{"compound": "CsH4KPd", "space_group": "I-4m2, tetragonal", "method": "DFT-HSE06", "theoretical minimum direct band gap [eV]": 3.72, "theoretical energy gap including spin-orbit interaction [eV]": 3.62}
{"compound": "Na3Ag5F8", "space_group": "R-3m", "method": "DFT-r2SCAN", "theoretical minimum direct band gap [eV]": 0.52}
{"compound": "Ag2GaInO4", "space_group": "P-3m1, trigonal", "method": "DFT-HSE06", "theoretical minimum direct band gap [eV]": 2.74, "theoretical energy gap including spin-orbit interaction [eV]": 1.74}
{"compound": "F6GaHg", "space_group": "P-1, triclinic", "method": "DFT-r2SCAN", "theoretical minimum direct band gap [eV]": 0.71, "theoretical energy gap including spin-orbit interaction [eV]": 0.61}
{"compound": "Cl2Cs2I4Ti", "space_group": "C2/m, monoclinic", "method": "DFT-HSE06", "theoretical minimum direct band gap [eV]": 2.01, "theoretical energy gap including spin-orbit interaction [eV]": 1.79, "theoretical minimum direct band gap with spin-orbit coupling [eV]": 1.83}
{"compound": "CaO6Sr2Te", "space_group": "Fm-3m, cubic", "experiment": "CaO6Sr2Te (monoclinic double perovskite, P21/c): band gap = 3.75 eV (ceramic, UV-vis diffuse reflectance)", "method": "DFT-HSE06", "theoretical minimum direct band gap [eV]": 5.32, "theoretical energy gap including spin-orbit interaction [eV]": 5.32, "theoretical minimum direct band gap with spin-orbit coupling [eV]": 5.32}
{"compound": "CuO3Ti", "space_group": "P-1, triclinic", "method": "DFT-HSE06", "theoretical minimum direct band gap [eV]": 3.65}
{"compound": "lanarkite (O5Pb2S)", "method": "DFT-HSE06", "theoretical minimum direct band gap [eV]": 4.50, "theoretical energy gap including spin-orbit interaction [eV]": 4.16, "theoretical minimum direct band gap with spin-orbit coupling [eV]": 4.32}
{"compound": "KLiSO4", "space_group": "P63", "method": "DFT-HSE06", "theoretical minimum direct band gap [eV]": 7.36, "theoretical energy gap including spin-orbit interaction [eV]": 7.28}
{"compound": "CsF5RbSb", "space_group": "Cmcm, orthorhombic", "method": "DFT-r2SCAN", "theoretical minimum direct band gap [eV]": 5.45, "theoretical energy gap including spin-orbit interaction [eV]": 5.32}
{"compound": "CaCoF6Ni", "space_group": "P42nm, tetragonal", "method": "DFT-HSE06", "theoretical minimum direct band gap [eV]": 5.29}
{"compound": "Br2CdO2PbSr", "space_group": "Cm, monoclinic", "method": "DFT-HSE06", "theoretical minimum direct band gap [eV]": 3.87, "theoretical energy gap including spin-orbit interaction [eV]": 3.60, "theoretical minimum direct band gap with spin-orbit coupling [eV]": 3.67}
{"compound": "inverse spinel CoGa2O4", "space_group": "Imma, orthorhombic", "method": "DFT-HSE06", "theoretical minimum direct band gap [eV]": 2.62}
{"compound": "CaLu2O4", "space_group": "Fd-3m", "method": "DFT-HSE06", "theoretical minimum direct band gap [eV]": 5.52, "theoretical energy gap including spin-orbit interaction [eV]": 5.42, "theoretical minimum direct band gap with spin-orbit coupling [eV]": 5.49}
{"compound": "AgI6Rb2Sc", "space_group": "Fm-3m, cubic", "method": "DFT-HSE06", "theoretical minimum direct band gap [eV]": 3.16, "theoretical energy gap including spin-orbit interaction [eV]": 2.87, "theoretical minimum direct band gap with spin-orbit coupling [eV]": 3.10}
{"compound": "CsF4IPb2", "space_group": "P4/mmm, tetragonal", "method": "DFT-HSE06", "theoretical minimum direct band gap [eV]": 3.54, "theoretical energy gap including spin-orbit interaction [eV]": 2.79, "theoretical minimum direct band gap with spin-orbit coupling [eV]": 2.94}
{"compound": "Br8Cs3Cu2Tl", "space_group": "P-3m1, trigonal", "method": "DFT-HSE06", "theoretical minimum direct band gap [eV]": 0.50, "theoretical energy gap including spin-orbit interaction [eV]": 0.36, "theoretical minimum direct band gap with spin-orbit coupling [eV]": 0.42}
{"compound": "CoO5PdSr2", "space_group": "Cmc21, orthorhombic", "method": "r2SCAN+U", "theoretical minimum direct band gap [eV]": 0.44}
{"compound": "Br8P2Pt", "space_group": "C2/m, monoclinic", "method": "DFT-HSE06", "theoretical minimum direct band gap [eV]": 2.40, "theoretical energy gap including spin-orbit interaction [eV]": 2.25, "theoretical minimum direct band gap with spin-orbit coupling [eV]": 2.27}
{"compound": "CaFe3Si4O12", "space_group": "C2", "method": "DFT-HSE06", "theoretical minimum direct band gap [eV]": 3.16}
{"compound": "Ba3NpZr2O9", "space_group": "P-3m1", "method": "DFT-HSE06", "theoretical minimum direct band gap [eV]": 3.36}
{"compound": "AtCl5V2", "space_group": "Pm, monoclinic", "method": "r2SCAN+U+rVV10", "theoretical minimum direct band gap [eV]": 1.09, "theoretical energy gap including spin-orbit interaction [eV]": 0.70}
{"compound": "F2SeSr2", "space_group": "I4/mmm, tetragonal", "method": "DFT-HSE06", "theoretical minimum direct band gap [eV]": 4.23, "theoretical energy gap including spin-orbit interaction [eV]": 4.07}
{"compound": "AcH6LiOs", "space_group": "P-6m2, hexagonal", "method": "DFT-HSE06", "theoretical minimum direct band gap [eV]": 1.34, "theoretical energy gap including spin-orbit interaction [eV]": 0.51, "theoretical minimum direct band gap with spin-orbit coupling [eV]": 1.22}